DFT results

Q: What does HSEsol give for Li4SrSe2I2 [P4/mmm] (uniaxial strain ε = +2% along [110])?
A: The computed E_g^dir is 3.005 eV.

Task: estimate the PBE result for α-MoSi2 [I4/mmm] (+2.4% axial strain along [001] at fixed cross-section).
Answer: average nearest-neighbour interatomic distance 2.632 Å, shortest Mo–neighbor distance in the first coordination shell 2.632 Å and distance from molybdenum to the furthest atom in its first coordination sphere 2.707 Å

Q: What does PBEsol give for SnZnO2 [R-3m] (at 12 GPa)?
A: The cell parameter a is 3.106 Å, the unit-cell parameter c is 16.66 Å, the mass density is 7.731 g/cm^3, the average nearest-neighbour interatomic distance is 2.192 Å and the avg. NN distance at the Sn site (6 neighbors) is 2.454 Å.

Q: What does PBE give for CaZnO2 [Cm]?
A: The avg. NN distance at the Ca site (4 neighbors) is 2.257 Å.

Q: What does rSCAN give for HfSi [Cmmm]?
A: The density of electronic states g(E) within roughly 0.2 eV on either side of the Fermi level is 0.432 states/eV per atom.

Q: What does r²SCAN give for Cd3ZnSe2Te2 [P3m1]?
A: The second-order elastic constant C13 is 32.49 GPa, the second-order elastic constant C33 is 85.56 GPa, the second-order elastic constant C44 is 12.67 GPa, the polycrystalline Poisson's ratio ν (Hill average) is 0.354, the longitudinal acoustic velocity (polycrystalline average) is 3.434 km/s and the transverse sound velocity v_t of the polycrystalline aggregate is 1.634 km/s.

Q: What does PBE give for Pt5SbPb [P4/mmm]?
A: The computed band gap is 0.0 eV.

Q: What does LDA give for ZnMnO2 [P4mm]?
A: The density of electronic states g(E) within roughly 0.2 eV on either side of the Fermi level is 0.225 states/eV per atom, the mean Fermi velocity ⟨v_F⟩ is 5.276 10⁵ m/s, the spin polarization P close to the Fermi level is 24.48 % and the maximum site-projected spin moment is 3.869 Bohr magnetons.

Q: What does r²SCAN give for IrPtNi2Si4 [Pm]?
A: The density of electronic states g(E) within roughly 0.2 eV on either side of the Fermi level is 0.257 states/eV per atom.

Q: What does PBE+D3(BJ) give for VPtS4 [P2/m] (at 0.5 GPa)?
A: The distance from platinum to the furthest atom in its first coordination sphere is 2.408 Å and the relative volume change is -1.034 %.

Task: estimate the PBE+D3 result for GeSiAs2Cl2 [C2] ((001) plane strained biaxially by +1.5%).
Answer: computed band gap 1.0 eV

Task: estimate the AM05 result for IrCu2 [I4/mmm] ((110) plane strained biaxially by -1%).
Answer: density of electronic states g(E) within roughly 0.2 eV on either side of the Fermi level 0.890 states/eV per atom, mean Fermi velocity ⟨v_F⟩ 3.767 10⁵ m/s, elastic strain energy 2.053 meV/atom and average in-plane normal stress (+ tensile, − compressive) -2.682 GPa

Task: estimate the PBE result for PtNi3GeSi3 [Pm] (+3% uniaxial strain along [001]).
Answer: cell parameter a 5.292 Å, lattice parameter b 3.417 Å, unit-cell parameter c 6.001 Å, mass density 8.080 g/cm^3, average nearest-neighbour interatomic distance 2.350 Å and shortest Ge–neighbor distance in the first coordination shell 2.333 Å

Task: estimate the PBE result for In4Cl3Br [P4/mmm] (remark: doubtful: it includes the strain energy of another functional's geometry).
Answer: formation energy from the elements -0.8 eV per atom

Task: estimate the PBEsol result for Na2CuP [Cmcm] (uniaxial strain ε = +1.2% along [100]).
Answer: V/N 19 Å3/atom
In experiments on unstrained Na2CuP (Cmcm), the volume is 20.05 Å³/atom (diffraction).

Task: estimate the PBE result for SrPbHfTiO6 [I-4] (-1% biaxial strain in the (100) plane) (remark: doubtful).
Answer: hole effective mass (harmonic mean over directions) 1.717 m₀